SiGe (space group P63/mmc), -2.4% uniaxial strain along [11-20] / DFT (PBEsol) (remark: without LO-TO splitting) / highest optical phonon frequency at Γ 475 cm⁻¹; vs observed: Si0.5Ge0.5 (diamond-type random alloy, Fd-3m): highest zone-centre phonon 490 cm⁻¹ (film, 300 K, Raman scattering)
trigonal mercury zinc selenide HgZnSe2 (space group P3m1), on the lattice of HgZnS2 / Stillinger-Weber (force field) (remark: without LO-TO splitting) / highest optical phonon frequency at Γ 357 cm⁻¹
tetragonal Ta2RuTiPb4O12 (space group I4/mmm) / MACE-MPA-0 (machine-learned potential) (remark: without LO-TO splitting) / highest optical phonon frequency at Γ 800 cm⁻¹
tetragonal Sc2O2Se (space group I4/mmm) / DFT (PBE) (remark: without LO-TO splitting) / highest optical phonon frequency at Γ 587 cm⁻¹